| formula | space group | measured | method | remark | calculated bandgap [eV] |
|---|---|---|---|---|---|
| orthorhombic Nd₂TiO₅ | - | - | hybrid DFT (HSE06) | 4f levels left out | 5.18 |
| NaBO₂ | #36 | - | hybrid DFT (HSE06) | - | 6.12 |
| Ac3Hf2N6 | I4/mmm | - | DFT (r2SCAN) | - | 0.00 |
| NaTiON | Pbcm | - | hybrid DFT (HSE06) | - | 0.95 |
| HoAg2BiTe4 | Pm | - | hybrid DFT (HSE06) | 4f levels left out | 1.37 |
| AgNO₂ | #44 | - | hybrid DFT (HSE06) | - | 2.88 |
| tetragonal LiInO₂ | - | band gap = 4.0 eV (tetragonal, powder, UV-vis diffuse reflectance) | hybrid DFT (HSE06) | - | 3.40 |
| RbAuI₃ | #12 | band gap = 1.11 eV (distorted double perovskite, monoclinic, powder absorption spectroscopy) | hybrid DFT (HSE06) | - | 0.87 |
| rocksalt NaH | - | - | rev-vdW-DF2 | - | 3.85 |
| MnBr3 | R3 | - | hybrid DFT (HSE06) | - | 0.76 |
| BaCaGe | P4/nmm | - | hybrid DFT (HSE06) | - | 0.42 |
| defect chalcopyrite ZnGa2Se4 | I-4 | band gap = 2.2 eV (defect chalcopyrite, 298 K, approximate) | an optimally tuned hybrid with spin-orbit coupling | - | 2.79 |